crystal  space group  case  functional  volume [Å3/atom]  experiment
Y3Zn2Ga  P4/mmm  -  r2SCAN  22.7  -
CuHg2GaS4  I-4  -  HSE06  22.2  -
BaZnOSe  P63mc  -  r2SCAN  23.0  -
Sr2CN2F2  P-3m1  [1-100] axis strained uniaxially by +0.5%  WC  16.6  -
LuSF  P4/nmm  -  r2SCAN  15.3  LuSF (R-3m): volume 18.72 Å³/atom (diffraction)
CsNa2Bi  Pmmn  at 1.5 GPa  r²SCAN+SOC  32.0  -
Ba2SeH2  I4/mmm  -  AM05  23.6  -
SbAsP6  R3  -  r2SCAN  22.1  -
Ca2PF  Pmmn  +2% biaxial strain in the (001) plane  r²SCAN+D3(BJ)  21.3  -
Sr3CaGe4  Cm  -  r2SCAN  27.8  -
CuGePSe  R3m  -  PET-OMAD-S (machine-learned potential)  20.1  -
LaFCl2  P63/mmc  -  r²SCAN+D3(BJ)  24.1  -